- OsNi3B4 (space group Pm): PET-OMat-S (machine-learned potential) bulk modulus 274 GPa
- CaF2 (space group Fm-3m): r2SCAN+D4 atomic volume 13.3 Å³/atom; vs measured: volume = 13.59 Å³/atom (diffraction)
- Ge6S3Se2Te (space group P3m1), neutral O interstitial, 36-atom cell: GGA-PBEsol maximum change in position of a host atom 0.654 Å
- (110)-oriented cubic cadmium(II) selenide surface (space group #216), 8.6 Å film: PBEsol+D3(BJ) (remark: doubtful: it includes the strain energy of another functional's geometry) γ_surf 0.55 J/m2